Calculated properties

r²SCAN+U run on TbVO3 in P21/c finished: volume = 11.3 Å3/atom
r²SCAN run on BiSr4O6 in No. 167 finished: volume = 16.5 Å3/atom
r²SCAN run on BiCaF6 in No. 148 finished: volume = 17.7 Å3/atom
r²SCAN run on Pt2Co2V3 in No. 65 finished: volume = 13.2 Å3/atom
r²SCAN run on BaMg2IrAl in P4/mmm finished: volume = 25.3 Å3/atom
r²SCAN run on PuPaK2O6 in No. 123 finished: volume = 16.0 Å3/atom
r²SCAN+rVV10 run on ThBrCl in No. 156 finished: volume = 28.0 Å3/atom
r²SCAN+rVV10 run on Ca5Bi2As in Pnma finished: volume = 30.0 Å3/atom
MS2 run on Sn3Zr5 in No. 193 finished: volume = 22.4 Å3/atom
revTPSS run on SbF3 in Ama2 finished: volume = 17.6 Å3/atom; vs lab value: volume = 16.76 Å³/atom (diffraction)
r²SCAN run on TiEuRbO4 in No. 129 finished: volume = 14.3 Å3/atom
r²SCAN run on CsPoF6 in R-3m finished: volume = 20.2 Å3/atom
r²SCAN run on Ta6InCl18 in No. 148 finished: volume = 25.0 Å3/atom
r²SCAN+rVV10 run on ReLa6Cl10 in No. 1 finished: volume = 29.4 Å3/atom
r²SCAN+rVV10 run on Ga2Ba5N4 in No. 64 finished: volume = 24.7 Å3/atom
r²SCAN+rVV10 run on AgBa6N3 in No. 2 finished: volume = 32.1 Å3/atom